Computed values

Q: What does r²SCAN give for tetragonal Fe5Co2Ni in No. 123?
A: The density of states within about 0.4 eV of the Fermi level is 0.587 states/eV per atom, the spin polarisation near the Fermi level is -55.84 % and the largest spin moment on one atom is 2.934 μB.

Task: estimate the r²SCAN result for trigonal RaCrSeO6 in No. 149 (pressure: 6 GPa).
Answer: magnetic moment 0.22 μB/atom

Q: What does PET-MAD-S 1.6 (machine-learned potential) give for K4Mg4As2BiSb in I4mm?
A: The formation energy is -0.76 eV/atom.

Q: What does LAK give for monoclinic Ba4PbSeI2 in No. 10?
A: The volume is 46.1 Å³/atom.

Q: What does MACE-MPA-0 (machine-learned potential) give for tetragonal Gd2CoAl4Si2 in No. 139?
A: The elastic constant C44 is 55.87 GPa, the Poisson's ratio (Hill average) is 0.235, the longitudinal speed of sound in a polycrystal is 5.723 km/s, the transverse speed of sound in a polycrystal is 3.368 km/s and the elastic Debye temperature is 421.6 K.

Task: estimate the HSE06+D3(BJ) result for orthorhombic W2SSe3 in No. 44.
Answer: theoretical band gap 1.47 eV

Task: estimate the r2SCAN+D3(BJ) result for triclinic C4H10Br2CuN10 in No. 2 (pressure: 2 GPa).
Answer: magnetic moment 0.04 μB/atom

Task: estimate the PET-OMAD-S (machine-learned potential) result for hexagonal NbPd2Al in No. 194 (remark: without LO-TO splitting).
Answer: highest zone-center phonon 338 cm-1

Task: estimate the PBEsol result for orthorhombic MgCd3Se3Te in No. 38 (remark: doubtful).
Answer: mean electronic relative permittivity 7.541 and long-wavelength refractive index (mean over directions) 2.746

Task: estimate the r2SCAN+D3(BJ) result for monoclinic Sb2STe2 in No. 8.
Answer: lattice constant a 15.05 Å, lattice constant b 4.098 Å, lattice constant c 9.827 Å, density 5.843 g/cm³, mean distance to the nearest neighbour 2.710 Å and β of the conventional cell 95.35 °

Task: estimate the PET-OMat-S (machine-learned potential) result for Cr2FeGaN in P4/mmm.
Answer: bulk modulus 155 GPa

Task: estimate the r²SCAN result for orthorhombic TaV2Ni6Hg3 in No. 65 (in the TaV2Ni6Zn3 lattice).
Answer: bulk modulus 337 GPa

Q: What does r²SCAN give for trigonal MgCdBe2S4 in No. 156?
A: The formation energy is -1.09 eV/atom.

Q: What does r²SCAN give for FeCoNi6 in P4/mmm?
A: The magnetic moment is 1.17 μB/atom.

Q: What does PBEsol+DMFT give for orthorhombic In6TaVO8 in No. 25?
A: The largest lasting moment of a d shell in the paramagnet is 0.017 μB and the largest instantaneous moment of a d shell is 1.485 μB.

Q: What does rev-vdW-DF2 give for orthorhombic MnCo in No. 62?
A: The density of states within about 0.2 eV of the Fermi level is 1.117 states/eV per atom.

Q: What does PBEsol+DMFT give for monoclinic CoCrRhSe4 in No. 8 (in the CoTiRhSe4 lattice)?
A: The theoretical band gap is 0.00 eV.

Q: What does SOGGA11-X give for Ga2BPAs2 in Imm2 (+3% biaxial strain in the (001) plane, other dimensions held)?
A: The theoretical band gap is 2.76 eV.

Task: estimate the r2SCAN+rVV10 result for Hf2TiNi4Ge4 in Immm.
Answer: volume 14.3 Å³/atom

Task: estimate the HSE06 result for HgN4H8Cl2 in C2/m (on the lattice of ZnN4H8Cl2).
Answer: theoretical band gap 4.43 eV

Task: estimate the WC result for TiMnPd6 in P4/mmm (remark: doubtful: it includes the strain energy of another functional's geometry).
Answer: formation energy -0.43 eV/atom

Task: estimate the SOGGA11 result for trigonal FeC6Ge2N6 in No. 147.
Answer: mean electronic relative permittivity 3.510, long-wavelength refractive index (mean over directions) 1.874 and birefringence (extraordinary less ordinary index) -0.207

Task: estimate the r²SCAN result for Cd3HgS3Se in Amm2.
Answer: theoretical band gap 0.78 eV

Q: What does LDA+SOC give for cubic PbNbS3 in No. 221?
A: The volume is 21.7 Å³/atom.

Task: estimate the MACE-MPA-0 (machine-learned potential) result for tetragonal Ag4Zn3 in No. 139 (remark: doubtful: it relaxed to a cell whose proportions differ from the given one's by over 8%).
Answer: lowest optical phonon at the zone centre (negative if imaginary) 46.54 cm⁻¹

Q: What does PET-OMAD-S (machine-learned potential) give for tetragonal Sr2PtAuIn12 in No. 139?
A: The bulk modulus is 50 GPa.

Task: estimate the SevenNet-0 (machine-learned potential) result for tetragonal V2Cr3 in No. 139.
Answer: volume 12.1 Å³/atom

Task: estimate the rev-vdW-DF2 result for monoclinic La3Cu2Zn4 in No. 12.
Answer: density of states within about 0.2 eV of the Fermi level 0.891 states/eV per atom

Q: What does PBEsol give for TaTiRu3Co3 in P-4m2?
A: The theoretical band gap is 0.00 eV.

Task: estimate the r²SCAN result for trigonal Ni2Cu7 in No. 162.
Answer: density of states within about 0.2 eV of the Fermi level 0.497 states/eV per atom, shear modulus (Hill average) 66.09 GPa, Young's modulus (Hill average) 176.5 GPa, elastic constant C11 297.2 GPa, elastic constant C12 134.4 GPa and elastic constant C13 107.3 GPa

Task: estimate the HSE06 result for trigonal Ba3NiNb2O9 in No. 164 (-1.5% uniaxial strain parallel to [11-20]).
Answer: largest spin moment on one atom 1.742 μB
When unstrained Ba3NiNb2O9 (P-3m1) is measured, the ordered moment is 1.81 μB (for Ni, 2 K, neutron powder diffraction).

Task: estimate the HSE03 result for cubic Sr3ZnO4 in No. 221.
Answer: theoretical band gap 1.10 eV